Formula  Space group  System  lab value  Functional  Remark  Result
Nb7Mo  P4/mmm  +1.5% biaxial strain in the (110) plane  -  LDA (VWN)  -  DOS within ~0.2 eV of E_F 1.312 states/eV per atom
As2 Bi1 Lu6 Sb3  C2/m  on the lattice of Y6As2Sb3Bi  -  r2SCAN  -  average nearest-neighbour interatomic distance 2.977 angstrom; average Lu-site bond length (6 nearest neighbors) 3.053 angstrom
C9H8BrNO  P-1  -  a = 7.471, b = 7.526, c = 9.411 Å (298 K, X-ray diffraction, on the paper's own axes)  r2SCAN+D3(BJ)  -  cell parameter a 7.409 angstrom; cell length b 7.451 angstrom; length of lattice vector c 9.148 angstrom; crystal density 1.870 g/cm³; average nearest-neighbour interatomic distance 1.182 angstrom; minimum first-shell distance around C 1.080 angstrom
Zn2GaBiO6  R3  -  -  PBEsol  without LO-TO splitting  highest Γ-point phonon frequency 607 cm^-1